DFT results

## CoCuZn4Hg4 in Cmm2, -3.6% uniaxial strain along [100]
GGA-PBE results
computed bandgap energy: 0.00 eV

## Cu2ZnSnS3Se in P1, +1.2% uniaxial strain along [010]
GGA-PBEsol results
remark: doubtful: the gap is so narrow that the bands may be crossed or inverted
computed direct gap Eg,dir: 0.063 eV

## WO₃ in P4̄2₁m, +2% biaxial strain in the (001) plane, other dimensions held
GGA-PBE results
remark: doubtful
hole conductivity effective mass (directional harmonic mean): 1.889 m_0

## SnMgO₂ in P4mm
HSE06@PBE results
computed direct gap Eg,dir: 2.786 eV

## HfSnS₂Se₂, atomically thin sheet, +3% biaxial strain in its plane
PET-OMat-S (machine-learned potential) results
strain energy per atom: 15.03 meV per atom
mean in-plane stress (σxx + σyy)/2 (negative in compression): 1.711 N/m

## SrPbHfTiO6 in I-4
LAK results
remark: doubtful
hole conductivity effective mass (directional harmonic mean): 1.248 m_0

## ScInN₂ in R3̄m
SevenNet-0 (machine-learned potential) results
isotropic shear modulus μ (Hill approximation): 80.51 GPa
Young's modulus E in the Hill approximation: 208.4 GPa
second-order elastic constant C11: 298.7 GPa
second-order elastic constant C12: 124.6 GPa
second-order elastic constant C13: 99.67 GPa
second-order elastic constant C33: 277.6 GPa

## BiMn₂InO₆ in R3
GGA-PBE results
total magnetic moment per atom: 0.80 μB per atom

## Ru2FeSn in Fm-3m
WC results
density of electronic states g(E) within roughly 0.2 eV on either side of the Fermi level: 0.588 states/eV per atom
average electron speed at the Fermi level: 3.564 10⁵ m/s
spin polarization ratio near the Fermi energy: 58.89 %
maximum local spin moment: 3.081 μ_B
measured: ordered moment 3.16 μB (for Fe, 15 K, neutron powder diffraction)

## Ti₄Ga₂CN in P3̄m1
GGA-PBE results
density of electronic states g(E) within roughly 0.2 eV on either side of the Fermi level: 0.413 states/eV per atom

## LiHNb₂O₆ in R3
PET-OMAD-S (machine-learned potential) results
V/N: 9.6 A^3/atom

## AuCu₆ in R3̄m, -1% uniaxial strain along [0001]
GGA-PBEsol results
remark: doubtful
uniaxial tensile stress (negative in compression): -1.562 GPa